Calculated properties

compound  symmetry  case  lab value  functional  calculated energy gap [eV]
WNbC2  Imm2  -  -  PBEsol  0.00
zinc-blende CdTe  F-43m  +3% biaxial strain in the (001) plane  unstrained CdTe (F-43m): band gap = 1.56 eV (0 K)  HSE06  1.39
YScGaN3  P3m1  on the lattice of YScInN3  -  PBE0  2.69
rock-salt strontium selenide  -  -  band gap = 3.81 eV (single crystal, optical spectra)  PBE  2.15
LiZnPS₄ (lithium zinc thiophosphate)  #82  -  optical gap = 3.38 eV (at an unstated temperature)  HSE06  3.80
InI (indium(I) iodide)  #63  -  -  GLLB-SC  2.08
cubic perovskite potassium tantalate  -  -  band gap = 3.42 eV  HSE06@PBE  3.94
LaSi₂Ge₂  #164  -  -  r2SCAN  0.00
CsRbCl2  P4/mmm  -  -  HSE06@PBE  6.07
ZB gallium arsenide  -  -1.2% uniaxial strain along [110]  unstrained GaAs (zincblende, F-43m): band gap = 1.43 eV  GW (G0W0 from PBE)  1.19
calcite (calcium carbonate)  -  -  -  HSE06@PBE  7.23
NiSi3P4  I-42m  -  -  HSE06  0.93